PbCO2Cl (C2/m), P substituting for C, 1 in 8; LDA; net spin moment of the cell: 1 μB
tetragonal intermetallic Zr12InAl3 (P4/mmm), neutral Al_i, 32-atom supercell; SOGGA; density of states within about 0.4 eV of the Fermi level: 0.903 states/eV per atom
tetragonal intermetallic TiNbMnRu (P4mm), (1 1 0) face, 10.7 Å slab; HSE06 (remark: doubtful: it includes the strain energy of another functional's geometry); surface energy: 3.15 J/m²
W3SiO8 (C222); SOGGA11; volume: 10.7 Å³ per atom
D03 Mn3Si, neutral v_Si, 32-atom supercell, Mn-rich conditions; PBEsol (remark: doubtful: the cells may be in different spin or electronic states, so their differences needn't come from the stated change); formation energy: 2.52 eV
CaTaNO2 (I4/mcm), (100) surface, 5.4 Å film; HSE06; calculated smallest direct gap: 3.682 eV [experiment: bulk CaTaNO2 (alloy, Pnma): band gap 2.44 eV]
tetragonal Zr2HfNbSi4Bi4 (I4mm); PET-OMAD-S (machine-learned potential); volume: 20.4 Å³ per atom
tetragonal Y5ScIn2N2 (yttrium scandium indium nitride) (I4/mmm); LDA (remark: doubtful: it includes the strain energy of another functional's geometry); energy of mixing from Sc3InN and Y3InN in the Pm-3m structure: 12.88 meV/atom